Computed values

With DFT (LDA), we obtain for a neutral Na vacancy defect in sodium chloride (NaCl) (supercell size: 32 atoms) a calculated largest gap near E_F of 4.883 eV and a calculated HOMO-LUMO gap of 0.000 eV. Experimentally, undoped NaCl (Fm-3m) has a band gap of 8.5 eV.
Calculations on a (100) slab of indium gallium antimonide (InGa2Sb3) (I-4m2) (slab thickness = 4.4 Å) with PET-MAD-S 1.6 (machine-learned potential) yield a γ_surf of 0.4 J/m^2.
With DFT (LDA), we obtain for a 2D sheet of MoSeTe (P-3m1) (thickness of 2 layers) a conduction band minimum below the vacuum level of 4.7 eV.
With DFT-PBEsol, we obtain for the (001) surface of Ni (Fm-3m) (10.4 Å film) a vacuum work function of 5.0 eV. Measurements on it find a work function of 5.22 eV ((001) face).
With DFT-HSE06, we obtain for a neutral Si vacancy defect (site 13 of 15) in GeSi15 (P3m1) (supercell size: 48 atoms) (remark: doubtful: the moment doesn't fit the electron count, so bands are partly filled on this k-mesh) a calculated HOMO-LUMO gap of 0.000 eV, a cell spin magnetic moment of 0.999 μB and a largest atomic spin magnetic moment of 0.103 μB.
With DFT-r2SCAN, we obtain for α-CaF2 a unit cell dimension a of 5.439 Å, a volumetric mass density of 3.223 g/cc, an average nearest-neighbor distance ⟨d_NN⟩ of 2.355 Å and an average distance between Ca and its 8 nearest neighbours of 2.355 Å. Experiment gives it a = 5.462 Å (fluorite) and a density of 3.18 g/cm³ (cubic, 293 K).
Calculations on a (11-20) slab of strontium zinc antimonide (SrZn2Sb2) (P-3m1) (slab thickness = 6.7 Å) with DFT-PBEsol yield an IP of 3.8 eV.
Calculations on a 2D sheet of indium gallium selenide (InGaSe2) with PBE+D3(BJ) yield an IP of 5.8 eV.
With DFT (LDA), we obtain for Fe substituting for Cu in a sheet of CuC2N2S2 (site fraction 1/5) (remark: not the ground state) a unit cell dimension a of 3.613 Å, a b-axis length of 5.428 Å, a thickness d from the bottommost to the topmost atom of 4.046 Å, an avg. dopant–NN distance (2 neighbors) of 1.810 Å and a ΔA_atom/A_atom of -2.394 %.
With DFT-PBEsol, we obtain for Na4SeSO8 (F222) a transverse elastic wave velocity in the polycrystal of 2.679 km s⁻¹ and an elastic Debye temperature θ_D of 374.6 K.
Calculations on a neutral Sn vacancy in wurtzite SnC (P63mc) (36-atom cell) with DFT-PBEsol yield a mean outward relaxation of the nearest neighbours around the defect of 0.195 Å and a maximum host-atom displacement Δr_max of 0.211 Å.
With DFT-PBE, we obtain for the (010) surface of TiGeSi (Imm2) (5.2 Å film) a γ_surf of 1.6 J/m^2.
Calculations on a sheet of Al2SeS (R3m) (1 layer) with PBE+D3 (remark: doubtful: it includes the strain energy of another functional's geometry) yield an E_f of -0.8 eV per atom.
With DFT-PBEsol, we obtain for a neutral Ge antisite on the Si site in Hf2GeSiTe2 (P-4m2) (supercell size: 24 atoms) a mean outward relaxation of the nearest neighbours around the defect of 0.023 Å and a maximum host-atom displacement Δr_max of 0.030 Å.
With EAM (force field), we obtain for a (100) slab of Fe-Ni compound FeNi2 (I4/mmm) (slab thickness = 6.3 Å) a γ_surf of 2.1 J/m^2.
With HSE06@PBE, we obtain for the (100) surface of Ga2AlAs3 (Imm2) (8.0 Å film) a calculated bandgap energy of 1.8 eV.